Simulation summary

r²SCAN predicts that W₅MoN₆ in P3m1 has a V/N of 11.7 Å^3/atom.

r²SCAN gives MgHg₂Be₂Te₅ in R3m a V/N of 29.9 Å^3/atom.

r²SCAN gives Cr2Ru in Fd-3m a V/N of 12.0 Å^3/atom.

PET-MAD-S 1.6 (machine-learned potential) gives AgYPo₂ in P4/mmm a V/N of 31.3 Å^3/atom.

optB88-vdW gives ordered In₀.₅Ga₀.₅As₀.₅Sb₀.₅ in P4/mmm (at 1 GPa) a V/N of 24.8 Å^3/atom.

GGA-PBEsol gives CoTi₂S₄ in C2/m (at 6 GPa) a V/N of 14.1 Å^3/atom.

SevenNet-l3i5 (machine-learned potential) gives ordered In₀.₅Sc₀.₅N in P-6m2 a V/N of 14.3 Å^3/atom.

M06-SX gives Cs₂NaFeBr₆ in Fm-3m (remark: not the ground state) a V/N of 32.7 Å^3/atom.

rev-vdW-DF2 predicts that CuNCO in P2₁/m (-1.5% biaxial strain in the (001) plane) (remark: doubtful: it relaxed to a cell whose proportions differ from the given one's by over 8%) has a V/N of 13.6 Å^3/atom.

HSE06 predicts that PtNi₄ in I4/mmm (spins ferromagnetic) (remark: doubtful: the cell isn't fully relaxed) has a V/N of 12.2 Å^3/atom.

PET-MAD-S 1.6 (machine-learned potential) predicts that ScAgHfTe₄ in Imma has a V/N of 31.0 Å^3/atom.

r²SCAN gives pyrochlore Bi₂Sn₂O₇ (-1% uniaxial strain along [110]) a V/N of 13.6 Å^3/atom.

HSE06+D3 gives MgAu₂F₁₂ in P-4m2 a V/N of 15.6 Å^3/atom.

rVV10 gives Kr in Fm-3m a V/N of 42.5 Å^3/atom.

MACE-MPA-0 (machine-learned potential) predicts that Co₆Cu in C2/m has a V/N of 11.1 Å^3/atom.

GGA-PBEsol gives TiAl₂ in Pmmn (-1.5% biaxial strain in the (001) plane) a V/N of 15.9 Å^3/atom. In experiments on unstrained TiAl2 (Cmmm), the volume is 16.09 Å³/atom (diffraction).

r²SCAN predicts that Cr₂Fe₅Pd₃ in P2/m (remark: doubtful) has a V/N of 13.4 Å^3/atom.

r²SCAN predicts that Nb₂MoNi in Fm-3m has a V/N of 15.6 Å^3/atom.

vdW-DF3-opt1 gives Ba₅Bi₂OTe in P4/mmm a V/N of 37.9 Å^3/atom.

PET-OMat-S (machine-learned potential) predicts that ZnBe4SeTe4 in Imm2 has a V/N of 22.9 Å^3/atom.

SevenNet-0 (machine-learned potential) predicts that Ce₂Ru₂Al₂C in C2/m (-0.5% uniaxial strain along [100]) has a V/N of 18.8 Å^3/atom.

r²SCAN gives Ba₃ScRu₂O₉ in P-3m1 a V/N of 13.3 Å^3/atom.

SevenNet-l3i5 (machine-learned potential) predicts that CaSnC₂O₆ in R-3 (+3% biaxial strain in the (0001) plane) has a V/N of 13.9 Å^3/atom.

GGA-PBEsol predicts that CsTlVF₂Br₄ in I-4m2 has a V/N of 28.9 Å^3/atom.

CHGNet 0.3.0 (machine-learned potential) gives Sb₂RuFeO₆ in Cm (-1.5% uniaxial strain along [100]) (remark: doubtful: it relaxed to a cell whose proportions differ from the given one's by over 8%) a V/N of 14.5 Å^3/atom.

GGA-PBEsol gives Fe₃B₂ in P4/mbm a V/N of 8.4 Å^3/atom.

MACE-MPA-0 (machine-learned potential) gives CoNi₃Al₄ in Pmmm (+2% biaxial strain in the (100) plane) a V/N of 12.1 Å^3/atom.

PET-OMat-S (machine-learned potential) gives PdNiIn2Bi in P3m1 a V/N of 21.3 Å^3/atom.

r²SCAN+rVV10 gives PdNb₂Te₆ in C2/m (-4.5% uniaxial strain along [010]) a V/N of 26.6 Å^3/atom.

r²SCAN gives BaMoF₆ in R-3 a V/N of 23.5 Å^3/atom.

PET-MAD-S 1.6+D3(BJ) (machine-learned potential) gives C5H5BrIN in P21/m a V/N of 14.5 Å^3/atom.

PET-MAD-S 1.6 (machine-learned potential) gives Mo₃AsP₂ in R32 (R32 order with 67% unlike pairs) a V/N of 15.0 Å^3/atom.